| formula | symmetry | system | method | remark | result | experimental value |
|---|---|---|---|---|---|---|
| NaSeO$_{4}$ | P-1, #2 | - | DD-r²SCANH | - | onset of strong absorption (10 per μm) 8.948 eV; reflectance at 589 nm 4.621 %; refractive index at 589 nm 1.548; extinction coefficient at 589 nm 0.000; refractive index at 193 nm 1.665; extinction coefficient at 193 nm 0.000 | - |
| V$_{2}$GaSi | P6$_{3}$/mmc, #194 | - | AM05 | - | density of states within about 0.2 eV of the Fermi level 0.852 states/eV per atom | - |
| boron phosphide | P6$_{3}$/mmc, #194 | under biaxial strain of +1.5% in the (0001) plane | rev-vdW-DF2 | - | volume 17.8 Å³ per atom | unstrained BP (F-43m): volume 11.68 Å³/atom (diffraction) |
| CdMg$_{2}$ZnS$_{4}$ | P3m1, #156 | - | DFT (PBEsol) | - | elastic Debye temperature 292.0 K | - |
| Si$_{2}$CN$_{4}$ | Aea2, #41 | under biaxial strain of -3% in the (010) plane | HSE06+BSE | - | binding energy of the lowest direct exciton 1.241 eV; refractive index at 589 nm with excitons 1.883 | - |
| dizirconium silicide | P-62m, #189 | - | rMS-RPBEl | doubtful: it includes the strain energy of another functional's geometry | energy relative to the P4/nmm structure -65.78 meV/atom | - |
| HgZn$_{3}$S$_{3}$Te | R3m, #160 | - | PET-OMat-S (machine-learned potential) | - | elastic constant C44 18.74 GPa; Poisson's ratio (Hill average) 0.330; longitudinal speed of sound in a polycrystal 3.873 km/s; transverse speed of sound in a polycrystal 1.949 km/s; elastic Debye temperature 226.7 K | - |
| MgPbBi$_{2}$ | P4/mmm, #123 | - | DFT (r2SCAN) | - | density 9.212 g/cm³; mean distance to the nearest neighbour 3.250 Å; lattice constant a 4.111 Å; lattice constant c 6.928 Å; mean distance from the Pb site to its 10 nearest neighbours 3.473 Å | - |
| lanthanum disilicate | P2$_{1}$, #4 | - | AM05 | - | mean electron effective mass 1.36 electron masses | - |
| Nb$_{2}$Mo$_{5}$ | I4/mmm, #139 | uniaxially strained by -0.8% along [110] | DFT (r2SCAN) | - | volume 16.2 Å³ per atom | - |
| W$_{2}$P$_{3}$ | C2/m, #12 | - | hybrid DFT (HSE06) | - | volume 15.3 Å³ per atom | - |
| VHg | R-3m, #166 | - | DFT (PBEsol) | not the ground state | volume 16.9 Å³ per atom | - |